Compound	Symmetry	System	Functional	Remark	Result	lab value
FeB	Cmcm	-	LDA	-	DOS near EF (about ±0.4 eV) 0.855 states/eV per atom; spin polarization near the Fermi level -51.26 %; largest atomic spin magnetic moment 1.048 μB	FeB (Pnma): ordered moment = 1.1 μB (for Fe, 4 K, magnetisation)
In2Pd4SnSbBi2	Cm	-	HSE	-	DOS near EF (about ±0.4 eV) 0.323 states/eV per atom; mixing enthalpy with respect to C2/m InPd₂SnBi and C2/m InPd₂SbBi 0.629 meV per atom	-
TiRhCu	I4mm	neutral Ti-site vacancy, simulation box of 27 atoms	r²SCAN	-	DOS near EF (about ±0.4 eV) 0.545 states/eV per atom	-
Nb₃Mo₁₃	Amm2	neutral C in an interstitial position, simulation box of 32 atoms	GGA-PBEsol	-	DOS near EF (about ±0.4 eV) 0.598 states/eV per atom	-
L12 LaSn₃	-	neutral La-site vacancy, simulation box of 32 atoms	r²SCAN	-	DOS near EF (about ±0.4 eV) 0.494 states/eV per atom	-
Ta₂NbN₃	P6₃/mmc	neutral Nb-site vacancy, simulation box of 48 atoms	r²SCAN	-	DOS near EF (about ±0.4 eV) 0.289 states/eV per atom	-
HfZrV₄	F4̄3m	Ta at the Hf position, sublattice concentration 1/4	SCAN+rVV10	-	DOS near EF (about ±0.4 eV) 1.758 states/eV per atom	-
Ni3S4	Fd-3m	Fe substituting for Ni (4-fold site), 8.33% Fe	r²SCAN	-	DOS near EF (about ±0.4 eV) 0.543 states/eV per atom	-
Mg7Au	Fm-3m	neutral N interstitial, 64-atom cell	r²SCAN	doubtful: the cell's symmetry or starting geometry may have kept it from a lower structure	DOS near EF (about ±0.4 eV) 0.391 states/eV per atom	-
Ir3B2	Fdd2	neutral Ir vacancy (site 1 of 2), 30-atom cell	HSE	-	DOS near EF (about ±0.4 eV) 0.360 states/eV per atom	-
W₂Ir₃Co₃	Amm2	Pt at the Ir position (site 1 of 2), sublattice concentration 1/12	LDA	-	DOS near EF (about ±0.4 eV) 0.821 states/eV per atom; spin polarization near the Fermi level -0.27 %; total magnetization of the cell 3.972 μB; largest atomic spin magnetic moment 0.559 μB	-
Sn₅Ge₃Si₄	Pm	In at the Sn position (site 5 of 5), sublattice concentration 1/10	GGA-PBEsol	-	DOS near EF (about ±0.4 eV) 0.147 states/eV per atom	-
Y₃GeTe₂	Immm	-	SOGGA	-	DOS near EF (about ±0.4 eV) 0.340 states/eV per atom	-
Ti₃Ta₂NbRu₆	I4mm	neutral Ru-site vacancy (site 1 of 3), simulation box of 24 atoms	LDA	-	DOS near EF (about ±0.4 eV) 0.833 states/eV per atom	-
Ta₂Co	I4/mcm	Pb at the Co position, sublattice concentration 1/8	LDA	-	DOS near EF (about ±0.4 eV) 0.966 states/eV per atom	-
LaZr7Si4	Imma	far pair	r²SCAN	-	DOS near EF (about ±0.4 eV) 0.693 states/eV per atom; E_int of the pair (< 0 for attraction) -0.137 eV	-